At the DFT-LDA level, a two-dimensional crystal of ordered In<sub>0.5</sub>Ga<sub>0.5</sub>Se (R3m, rhombohedral) (1 layer) (remark: doubtful) shows an ionization energy of 6.07 eV.
According to PW91, a (110) slab of aluminium nitride (about 11 Å thick, with Sc for the outermost Al) has an ionization energy of 3.46 eV.
At the DFT-LDA level, a sheet of SnO (Pnma) (2 layers) shows an ionization energy of 5.40 eV. As measured, SnO (P4/nmm) has an ionisation energy of 4.65 eV (film, p-type, measured in air, photoelectron spectroscopy in air).
At the DFT (PBE) level, the (10-10) surface of wurtzite BeO (P63mc) (11.7 Å film) shows an ionization energy of 7.47 eV.
At the DFT-LDA level, the (10-11) facet of GeSb<sub>2</sub>Se<sub>2</sub>Te<sub>2</sub> (R-3m, rhombohedral) (10.6 Å film) shows an ionization energy of 4.69 eV.
According to TPSS, the (100) facet of Ge<sub>2</sub>Si (Pmn2<sub>1</sub>, orthorhombic) (8.0 Å film, hydrogen-capped) has an ionization energy of 4.62 eV.
At the HSE06@PBE level, a two-dimensional crystal of Hf<sub>3</sub>SSe<sub>7</sub>Zr (Cm, monoclinic) (2 layers) shows an ionization energy of 5.97 eV.
At the DFT (PBE) level, the (110) facet of indium mononitride (F-43m, cubic) (5.4 Å film) shows an ionization energy of 5.13 eV.
According to AM05, the (010) facet of monoclinic digallium trisulfide (Cc, monoclinic) (13.1 Å film) has an ionization energy of 5.86 eV.
According to PBE+D3, the (11-20) facet of HgMgTe<sub>3</sub>Zn (P3m1, trigonal) (11.2 Å film) has an ionization energy of 5.18 eV.
According to r2SCAN+D4, the (11-20) surface of Cd2PCl (R3m) (6.5 Å film) has an ionization energy of 5.55 eV.
At the DFT-LDA level, the (11-20) surface of Sc3InN4 (R-3m) (8.1 Å film) shows an ionization energy of 4.07 eV.
At the r2SCAN meta-GGA level, the (110) surface of LaH3 (Fm-3m) (7.8 Å film) shows an ionization energy of 3.13 eV.
At the RPBE level, a sheet of Pd2Pt2Te3SeS4 (remark: doubtful) shows an ionization energy of 4.75 eV.
According to rSCAN, a two-dimensional crystal of MoSSe (Cm, monoclinic) (2 layers) (remark: doubtful) has an ionization energy of 5.15 eV.
At the DFT (PBE) level, the (100) facet of titanium orthosilicate (Cmmm, orthorhombic) (6.3 Å film) shows an ionization energy of 7.76 eV.
At the DFT (PBEsol) level, a two-dimensional crystal of S<sub>4</sub>Sc<sub>6</sub>Se<sub>3</sub>Te<sub>2</sub> (remark: doubtful) shows an ionization energy of 6.09 eV.
At the PBE0@PBE level, a two-dimensional crystal of δ-gallium monoselenide (P6<sub>3</sub>mc, hexagonal) (2 layers) shows an ionization energy of 6.21 eV. As measured, GaSe (phase not stated) has an ionisation energy of 5.4 eV.
At the DFT (PBEsol) level, the (110) facet of ordered Ge<sub>0.75</sub>Si<sub>0.25</sub> (C2/m, monoclinic) (11.4 Å film, hydrogen-capped) shows an ionization energy of 4.47 eV.
According to HSE06@PBE, a (110) slab of gallium monoarsenide (about 10 Å thick, with Sb for the outermost As) has an ionization energy of 4.79 eV.
At the DFT (PBE) level, the (11-20) facet of Ge<sub>2</sub>Pt<sub>3</sub>SiTi<sub>3</sub> (P3m1, trigonal) (8.4 Å film) shows an ionization energy of 4.23 eV.
According to r2SCAN+D3(BJ), a two-dimensional crystal of Cl<sub>2</sub>P<sub>2</sub>TiZr (Pm, monoclinic) (2 layers) (remark: doubtful) has an ionization energy of 6.71 eV.
At the r2SCAN meta-GGA level, the (110) facet of zinc-blende aluminum monophosphide (3.9 Å film) shows an ionization energy of 6.29 eV.
At the PBE+D3 level, the (11-20) surface of Al2PAs (P3m1) (11.9 Å film) shows an ionization energy of 5.38 eV.
At the HSE06 hybrid DFT level, the (11-20) facet of ordered Mg<sub>0.5</sub>Zn<sub>0.5</sub>O (R3m, rhombohedral) (8.1 Å film) shows an ionization energy of 6.60 eV.
According to HSE06 hybrid DFT, the (010) facet of Ge<sub>2</sub>Sc<sub>2</sub>SeTe<sub>4</sub> (Cm, monoclinic) (11.5 Å film) has an ionization energy of 5.33 eV.
According to r2SCAN+rVV10, a two-dimensional crystal of BiFS<sub>2</sub>Sr (P4/nmm, tetragonal) (1 layer) has an ionization energy of 5.30 eV.
According to r2SCAN meta-GGA, the (001) facet of titanium(IV) oxide(B) (C2/m, monoclinic) (18.8 Å film) has an ionization energy of 7.22 eV. When TiO2 (P42/mnm) is measured, the ionisation energy is 7.36 eV (single crystal, (001) face, photoelectron spectroscopy).
According to HSE06 hybrid DFT, the (010) facet of nitrate of potash phase IV (Pnma, orthorhombic) (7.9 Å film) has an ionization energy of 7.54 eV.
According to DFT (PBE), the (001) surface of WSBr (F-43m) (5.0 Å film) has an ionization energy of 4.40 eV.
At the DFT (PBEsol) level, the (11-20) facet of AlAsBBi (R3m, rhombohedral) (3.9 Å film) shows an ionization energy of 5.00 eV.
At the rev-vdW-DF2 level, a two-dimensional crystal of boron nitride (P-6m2, hexagonal) (3 layers) shows an ionization energy of 5.95 eV.